First-principles data

When TaW (No. 65) is calculated with MACE-MPA-0 (machine-learned potential), the atomic volume is 17.0 Å³/atom.
We ran EAM (force field) on TaMo<sub>2</sub> (No. 69) and found that its atomic volume is 16.3 Å³/atom.
We ran AM05 on CuAg3Br4 (P-43m) and found that its atomic volume is 28.1 Å³/atom.
When RuPt<sub>2</sub>Al<sub>3</sub> (No. 10) is calculated with DFT (PBEsol), the atomic volume is 13.8 Å³/atom.
When ZrPI (No. 156) is calculated with r2SCAN+D3(BJ)-ATM, the atomic volume is 28.1 Å³/atom.
We ran PET-MAD-S 1.6 (machine-learned potential) on In<sub>6</sub>Ga<sub>2</sub>As<sub>7</sub>N (No. 6) and found that its atomic volume is 25.1 Å³/atom.
We ran DFT (PBEsol) on NbO (Pm-3m) and found that its atomic volume is 12.3 Å³/atom. In experiments on it, the volume is 12.44 Å³/atom (diffraction).
When La<sub>2</sub>CCl (No. 166) is calculated with DFT (PBEsol), the atomic volume is 22.7 Å³/atom. When it is measured, the volume is 23.54 Å³/atom (diffraction).
When Si<sub>2</sub>GeC (No. 40) is calculated with PET-OMAD-S (machine-learned potential), the atomic volume is 15.3 Å³/atom.
We ran EAM (force field) on hcp Mg (P63/mmc) and found that its atomic volume is 22.8 Å³/atom. In the lab, Mg (P63/mmc) shows a volume of 23.79 Å³/atom (diffraction).
We ran MEAM (force field) on awaruite (Ni<sub>3</sub>Fe) and found that its atomic volume is 11.2 Å³/atom. Experimentally, it has a volume of 11.14 Å³/atom (diffraction).
When Ge6Se7S5 (P1) is calculated with DFT (PBEsol), the atomic volume is 27.7 Å³/atom.